| crystal | space group | case | theory | remark | average volume per atom [Å3/atom] | experimental value |
|---|---|---|---|---|---|---|
| DyMn2GeSi | I4mm | - | HSE06 hybrid DFT | doubtful | 18.4 | - |
| hexagonal K₂Zn₂AsSb | P6̄m2, hexagonal | - | HSE06 hybrid DFT | - | 29.4 | - |
| monoclinic WNi₂Pt₂ intermetallic | C2/m, monoclinic | - | BEEF-vdW | - | 13.9 | - |
| monoclinic barium strontium indium phosphide Ba₂SrIn₂P₄ | C2/m, monoclinic | - | PBE0 | - | 28.2 | - |
| YFeB2O6 | R-3 | - | HISS | not the ground state | 10.2 | - |
| orthorhombic Ti₃Ru intermetallic | Immm, orthorhombic | - | DFT (PBEsol) | - | 15.2 | - |
| tetragonal CuAuSn intermetallic | I4/mmm, tetragonal | - | DFT-LDA | - | 17.3 | - |
| orthorhombic WCu₃Al₄ intermetallic | Cmmm, orthorhombic | - | r2SCAN meta-GGA | - | 13.5 | - |
| cubic lanthanum tin phosphide LaSn₃P₄ | Pm3̄m, cubic | - | r2SCAN meta-GGA | - | 23.6 | - |
| NiCuSb2 | P-3m1 | -2% biaxial strain in the (11-20) plane | SCAN+rVV10 | - | 17.4 | unstrained NiCuSb2 (P-3m1): volume 18.26 Å³/atom (diffraction) |
| trigonal lead magnesium sulfide Pb₂MgS₃ | P3̄m1, trigonal | - | r2SCAN0+SOC | - | 23.3 | - |
| monoclinic RbKSb₂S₄ | C2, monoclinic | - | DFT (PBEsol) | - | 30.4 | - |